DFT results

| Crystal | Space group | System | experiment | Method | Remark | Result |
|---|---|---|---|---|---|---|
| Ir3 Mo1 | P63/mmc, #194 | ε_biax = +1.5% in the (0001) plane | unstrained Ir3 Mo1 (P63/mmc): volume = 14.29 Å³/atom (diffraction) | PET-OMat-S (machine-learned potential) | - | average volume per atom 14.9 A^3/atom |
| Be3 Se4 Zn1 | P-43m, #215 | - | - | MACE-MPA-0 (machine-learned potential) | - | average volume per atom 19.0 A^3/atom |
| Ca2 La1 O6 Ta1 | C2/m, #12 | - | - | r²SCAN | - | lowest zone-centre optic mode frequency (negative when imaginary) -37.26 1/cm; orientationally averaged electronic relative permittivity ε_r,∞ 4.116; directionally averaged long-wavelength refractive index 2.029 |
| SbCu | P63/mmc | - | a = 3.874, c = 5.193 Å (NiAs type, 298 K) | r²SCAN | - | volumetric mass density 7.984 g/cm^3; average nearest-neighbor distance 2.637 Å; a-axis length 4.181 Å; lattice constant c 5.092 Å; mean bond length between the Sb site and its 6 nearest neighbours 2.729 Å |
| ordered MgS0.25Se0.75 | Pm-3m, #221 | -1.6% [110] uniaxial strain | - | r²SCAN | - | computed E_g (direct) 2.504 eV |
| ordered LaSe0.25S0.75At | Cm, #8 | - | - | HSE06+D3(BJ) | - | average volume per atom 34.9 A^3/atom |
| Cr1 Nb1 O6 Sr2 | C2/m, #12 | - | - | HSE06 | not the ground state | maximum local spin moment 2.556 Bohr magnetons |
| KRbCl2F2 | Cmcm | - | - | PBEsol+D3 | - | ω_max(Γ) of the simulation cell 438.0 1/cm; excess enthalpy over a mechanical mixture of I4/mmm RbClF and I4/mmm KClF 6.035 meV/atom |
| Br2 Cl4 Rb2 Se1 | I4/mmm, #139 | - | - | PET-OMat-S+D3(BJ) (machine-learned potential) | - | arithmetic mean of the Voigt and Reuss shear moduli 8.04 GPa; E_VRH 20.27 GPa; C11 25.18 GPa; C12 6.63 GPa; C13 10.74 GPa; C33 20.54 GPa |
| Ba1 F1 Ge1 Sc1 | P4/nmm, #129 | - | - | PBEsol | - | enthalpy of formation -1.86 eV atom⁻¹ |
| Nb1 Si4 W1 | P4/nmm, #129 | - | - | r²SCAN+SOC | - | DOS within ~0.4 eV of E_F 0.217 states/eV per atom |
| Co1 Ni1 Ru1 W1 | Pmmm, #47 | ε_biax = +1% in the (001) plane | - | PBEsol | - | lowest zone-centre optic mode frequency (negative when imaginary) 117.8 1/cm |